With HSE03, we obtain for CN [Pnnm, orthorhombic] a computed lowest direct band-gap energy E_dir of 5.843 eV.

Calculations on Si₃As₄ [P4̄3m, cubic] with LDA yield a computed lowest direct band-gap energy E_dir of 0.535 eV.

With rev-vdW-DF2, we obtain for SrClI [C2/m, monoclinic] (fixed CaClI cell) a computed lowest direct band-gap energy E_dir of 3.885 eV.

With LDA, we obtain for cubic hafnium(IV) nitride (+2.4% [111] uniaxial strain) a computed lowest direct band-gap energy E_dir of 0.914 eV. Experiment gives unstrained Hf3N4 (cubic Th3P4 type, I-43d) a band gap of 1.8 eV (nearly direct; spectroscopy combined with theory, soft X-ray spectroscopy).

Calculations on C12H24N2S2 [P-1] with TASK yield a computed lowest direct band-gap energy E_dir of 2.543 eV.

With sX-LDA, we obtain for Na3SiTe3 [C2/m] a computed lowest direct band-gap energy E_dir of 1.845 eV.

With DD-r2SCANH, we obtain for RbMg₄PAs₂ [P4/mmm, tetragonal] (fixed CsMg₄PAs₂ cell) a computed lowest direct band-gap energy E_dir of 2.377 eV.

Calculations on Pb₃P₂Se₆ [P3̄, trigonal] (+1% [11̄00] uniaxial strain) with SCAN0 yield a computed lowest direct band-gap energy E_dir of 2.662 eV.

Calculations on Sr₃Ge₂O₇ [I4/mmm, tetragonal] with HSE06 yield a computed lowest direct band-gap energy E_dir of 3.996 eV.

With HSE06, we obtain for beta-cristobalite silica [I4̄2d, tetragonal] a computed lowest direct band-gap energy E_dir of 7.589 eV. In experiments on SiO2 (P42/mnm), the optical gap is 8.75 eV (single crystal, 290 K, optical absorption threshold).

Calculations on CB4Cl6O [R3m] (at 1 GPa) with rVV10 yield a computed lowest direct band-gap energy E_dir of 3.937 eV.

Calculations on SrBi₂PbO₆ [R3, rhombohedral] with HSE06 yield a computed lowest direct band-gap energy E_dir of 3.121 eV and a median optical transition energy E_med of 6.809 eV.